TiV2Cu (#99) was studied in DFT-r2SCAN, where its volume equals 13.8 Å3/atom.
Bi2SO5 (#1) (external pressure of 5 GPa) was studied in DFT-HSE06, where its volume equals 13.4 Å3/atom.
Within SCAN, ordered NiSi0.5Ge0.5 (#225) is found to have a volume of 11.6 Å3/atom.
Within r2SCAN+D3(BJ), NbPt3S8 (#164) is found to have a volume of 19.0 Å3/atom.
Within DFT-r2SCAN, Ti2Co3NiAl10 (#38) (ε_[010] = +1.6%, uniaxial) is found to have a volume of 13.7 Å3/atom.
Cu2Mo2O7 (#2) was studied in DFT-HSE06, where its volume equals 13.2 Å3/atom.
Within DFT-HSE06, orthopyroxene MgGeO3 is found to have a volume of 11.3 Å3/atom. When MgGeO3 (C2/c) is measured, the volume is 10.88 Å³/atom (293 K, diffraction).
FeCo3Ni12 (#123) was studied in MACE-MPA-0 (machine-learned potential), where its volume equals 11.0 Å3/atom.
MnPt5 (Cmmm) was studied in DFT-PBEsol, where its volume equals 14.7 Å3/atom.
Co2Sn3 (C2/m) was studied in DFT-PBEsol, where its volume equals 18.5 Å3/atom.
Within MACE-MPA-0 (machine-learned potential), Ba2TlNbO6 (R-3) (+0.8% uniaxial strain along [0001]) is found to have a volume of 15.7 Å3/atom.
Within MACE-MPA-0 (machine-learned potential), BaAl2HfO6 (#123) is found to have a volume of 10.8 Å3/atom.
Within DFT-r2SCAN, Mo2FeB2 (#127) (under biaxial strain of +1.6% in the (110) plane) is found to have a volume of 10.7 Å3/atom. As measured, unstrained Mo2FeB2 (P4/mbm) has a volume of 10.60 Å³/atom (diffraction).
Within PET-OMat-S+D3(BJ) (machine-learned potential), C2N2 (Pbca) (-2% biaxial strain in the (001) plane) is found to have a volume of 17.5 Å3/atom.
Within DFT-r2SCAN, Mg3HgS2Se2 (#160) is found to have a volume of 25.2 Å3/atom.
Within BEEF-vdW, AcMnTeO6 (#163) is found to have a volume of 14.6 Å3/atom.
Li2PdSe2 (#36) was studied in DFT-PBEsol, where its volume equals 18.0 Å3/atom.
WS2 (#187) (external pressure of 3 GPa) was studied in LDA+SOC, where its volume equals 17.9 Å3/atom. In the lab, WS2 (R3m) at ambient pressure shows a volume of 17.74 Å³/atom (diffraction).
KPrS2 (#166) was studied in DFT-r2SCAN, where its volume equals 28.0 Å3/atom. In experiments on KPrS2 (R-3m), the volume is 27.77 Å³/atom (302 K, diffraction).
Within DFT-r2SCAN, Cd4Hg2SeSTe4 (C222) (-0.5% biaxial strain in the (001) plane) is found to have a volume of 32.4 Å3/atom.
Within DFT-HSE06, AgAu3Al4O8 (#166) is found to have a volume of 11.1 Å3/atom.
LuHfNO2 (#74) (external pressure of 2.5 GPa) was studied in SevenNet-0 (machine-learned potential), where its volume equals 12.6 Å3/atom.
Mg4GeTeSe4 (#87) was studied in DFT-PBEsol, where its volume equals 21.6 Å3/atom.
Within PBEsol+D3(BJ), cubic antiperovskite Ca3GeO (Pm-3m) is found to have a volume of 19.6 Å3/atom. When it is measured, the volume is 21.14 Å³/atom (diffraction).